First-principles data

When Pb₂RuSnO₆ (P4/mmm) is calculated with DFT (PBEsol), the net magnetic moment μ is 0.1 μ_B/atom. We ran SCAN on Mg2Sb3AsO12 (Cmm2) and found that its mean atomic volume is 11 A^3/atom. We ran LAK on HfMoCN (R3m) (remark: doubtful: it includes the strain energy of another functional's geometry) and found that its formation energy per atom is -0.8 eV atom⁻¹. When MgZnO₂ (R-3m) (ε_biax = +1% in the (0001) plane) is calculated with CHGNet 0.3.0 (machine-learned potential), the ΔE vs. the undeformed cell is 1.760 meV per atom and the half-trace of the in-plane stress tensor (compression negative) is 2.786 GPa. When IrAl2 (P4/mmm) is calculated with RPBE, the lowest zone-center optical phonon frequency (negative if imaginary) is 179.7 cm^-1. When Fe2Tl (Cmmm) is calculated with DFT (PBE) (remark: not the ground state; doubtful: it includes the strain energy of another functional's geometry), the formation energy per atom is 0.6 eV atom⁻¹. When HfS₃ (hafnium trisulfide) (P2₁/m) is calculated with r2SCAN+rVV10, the effective mass of electrons is 0.65 mₑ. In the lab, ZrGeO4 (I41/a) shows a volume of 10.41 Å³/atom (diffraction). When ZrGeO₄ (zirconium germanate) (Cmmm) is calculated with DFT (PBEsol), the mean atomic volume is 11 A^3/atom.